Benchmark for KClO3 (Pnma)

### Volume
| source | value | notes |
|---|---|---|
| PET-MAD-S 1.6 (machine-learned potential) | 17.14 Å³/atom | calculated |
| MACE-MPA-0 (machine-learned potential) | 19.17 Å³/atom | calculated |
| r2SCAN | 17.03 Å³/atom | calculated |
| LDA | 15.58 Å³/atom | calculated |
| PBE | 18.72 Å³/atom | calculated |
| PBEsol | 17.26 Å³/atom | calculated |
| SevenNet-0 (machine-learned potential) | 18.54 Å³/atom | calculated |
| experiment | 17.35 Å³/atom | 296 K, diffraction |